Simulation summary

1. Ga2ZnTe4 (I-42m): DFT-HSE06 computed minimum direct band gap 1.33 eV, ρ 5.52 g/cm3, formation energy ΔEcp relative to the most competing phases 9 meV per atom [lab value: Ga2ZnTe4 (defect chalcopyrite (uncertain)): density = 5.67 g/cm³; Ga2ZnTe4 (defect chalcopyrite, I-4): band gap = 1.35 eV (298 K)]
2. PrIr2Si2 (P4/nmm), (100) surface: DFT-r2SCAN work function 4.11 eV
3. NiTiO3 (R3c): r²SCAN+U V/N 10.1 Å3/atom [lab value: NiTiO3 (R-3): volume = 10.11 Å³/atom (diffraction)]
4. CsTl3Mn2Sn2Te8 (P222): DFT-HSE06 computed electronic band gap 1.50 eV
5. InScAg2Te4 (I-42m), temperature: 300, bands: hse06, carriers: holes, doping: 19: r²SCAN's bands fitted to HSE06's (with spin-orbit coupling) HSE06 band gap of the underlying bands, including spin–orbit coupling 1.42 eV
6. Mn9CoZn2N12(001) slab (Fmmm): DFT-r2SCAN γ_surf 0.99 J/m^2
7. WCa2O5(10-1) slab (P2_1): r²SCAN+U (remark: perhaps lowered by a distortion) γ_surf 0.71 J/m^2
8. ordered PbTe0.75S0.25 (R-3m), temperature: 600, bands: hse06, carriers: holes, doping: 19: AMSET without the carriers' screening of phonons (r²SCAN's bands fitted to HSE06's, with spin-orbit coupling) Seebeck coefficient calculated with AMSET at 600 K and a hole concentration of 10¹⁹ cm⁻³ 239 μV/K, maximum p-type power factor at 600 K from AMSET 24.7 μW/(cm K²), p-type PF_max (AMSET, best axis, 600 K) 25.0 μW/(cm K²), AMSET p-type PF_best/PF_worst at 600 K and the optimal doping for the best axis 1.0, maximum p-type thermoelectric figure of merit at 600 K (assumed κL) 0.51
9. CsNaY3O2F9(100) slab (Amm2): r²SCAN+rVV10 (remark: may be polar) γ_surf 0.61 J/m^2
10. SiTe2 (P21/c): DFT-r2SCAN formation energy -0.10 eV per atom
11. TlSn4 (P-3m1): DFT-r2SCAN net magnetization 0.00 Bohr magnetons per atom
12. ZnCuTlI4 (I222): DFT-r2SCAN net magnetization 0.00 Bohr magnetons per atom
13. SiPF7 (Pmn21), (103) surface: r²SCAN+rVV10 γ_surf 0.10 J/m^2
14. Nb2Hf2Sr3KO12 (P-4m2): G0W0@r²SCAN quasiparticle band narrowing at the Fermi energy (G₀W₀ on top of r²SCAN) 10 %, occupied bandwidth from G₀W₀ on top of r²SCAN 0.35 eV, Fermi-level renormalisation factor Z from single-shot GW on r²SCAN 0.57
15. BiSb3Te6 (C2/m): r²SCAN+rVV10 net magnetization 0.00 Bohr magnetons per atom
16. Ca2BN2 (R-3m): DFT-r2SCAN net magnetization 0.00 Bohr magnetons per atom
17. Cs2GeO3 (P63): DFT-PBEsol net magnetization 0.00 Bohr magnetons per atom
18. MoRbBr4 (P2_1/c): DFT-r2SCAN modulus of rigidity 6 GPa, Young's modulus E 16 GPa
19. ordered Sn0.5Ge0.5O2 (P2/c), temperature: 300, bands: hse06, carriers: electrons, doping: 19: strained cells' stresses (r²SCAN) AMSET input longitudinal modulus 378 GPa
20. Cu12Si5O16 (I23): DFT-HSE06 computed minimum direct band gap 3.45 eV, ρ 3.32 g/cm3, formation energy ΔEcp relative to the most competing phases 68 meV per atom
21. TaC (R-3m): DFT-r2SCAN formation energy -0.53 eV per atom [lab value: TaC (Fm-3m): formation enthalpy = -35 kcal/mol, or -0.759 eV/atom (298 K)]
22. NbHfO3N(101) slab (P2_1): DFT-r2SCAN γ_surf 1.58 J/m^2
23. Re2Pb2O9 (C2/c): DFT-r2SCAN ρ 6.16 g/cm3, formation energy ΔEcp relative to the most competing phases 45 meV per atom, cohesive energy per atom 5.18 eV per atom
24. Al3CuSe (R-3m): DFT-r2SCAN formation energy -0.35 eV per atom